3C-SiC, at p = 5 GPa by PBEsol on HSE06 bands with spin–orbit coupling -> isotropic average of the electron mobility at T = 300 K 2176 cm² V⁻¹ s⁻¹, directionally averaged hole mobility at 300 K 162.4 cm² V⁻¹ s⁻¹; vs experimental value: SiC (3C, F-43m) at ambient pressure: hole mobility 40 cm²/(V s) (298 K); SiC (F-43m) at ambient pressure: electron mobility 800 cm²/(V s) (295 K, Hall mobility)
AlSb, +3% uniaxial strain parallel to [110] by PBEsol on HSE06 bands with spin–orbit coupling -> isotropic average of the electron mobility at T = 300 K 230.6 cm² V⁻¹ s⁻¹, electron mobility μe in the loading direction at T = 300 K 518.9 cm² V⁻¹ s⁻¹, electron mobility μe at 300 K averaged over directions normal to the stress axis 86.40 cm² V⁻¹ s⁻¹, directionally averaged hole mobility at 300 K 1011 cm² V⁻¹ s⁻¹, hole mobility parallel to the applied stress at 300 K 478.2 cm² V⁻¹ s⁻¹, μp (⊥ stress, avg., 300 K) 1278 cm² V⁻¹ s⁻¹; vs experimental value: unstrained AlSb (ZnS type, F-43m): electron mobility 200 cm²/(V s); unstrained AlSb (cubic, F-43m): hole mobility 400 cm²/(V s)
ZnSe, +2% uniaxial strain parallel to [111] by PBEsol on HSE06 bands with spin–orbit coupling -> isotropic average of the electron mobility at T = 300 K 773.0 cm² V⁻¹ s⁻¹, electron mobility μe in the loading direction at T = 300 K 791.5 cm² V⁻¹ s⁻¹, electron mobility μe at 300 K averaged over directions normal to the stress axis 763.7 cm² V⁻¹ s⁻¹, directionally averaged hole mobility at 300 K 94.40 cm² V⁻¹ s⁻¹, hole mobility parallel to the applied stress at 300 K 44.42 cm² V⁻¹ s⁻¹, μp (⊥ stress, avg., 300 K) 119.4 cm² V⁻¹ s⁻¹; vs experimental value: unstrained ZnSe (F-43m): electron mobility 0.054 m²/(V s) (300 K, Hall mobility, highest value); unstrained ZnSe (zincblende, F-43m): hole mobility 28 cm²/(V s) (300 K, intrinsic)
GeC (R-3m), +1.2% uniaxial strain parallel to [0001] by PBEsol on HSE06 bands with spin–orbit coupling (remark: doubtful) -> isotropic average of the electron mobility at T = 300 K 474.3 cm² V⁻¹ s⁻¹, electron mobility μe in the loading direction at T = 300 K 632.4 cm² V⁻¹ s⁻¹, directionally averaged hole mobility at 300 K 532.3 cm² V⁻¹ s⁻¹, hole mobility parallel to the applied stress at 300 K 98.99 cm² V⁻¹ s⁻¹, μp (⊥ stress, avg., 300 K) 749.0 cm² V⁻¹ s⁻¹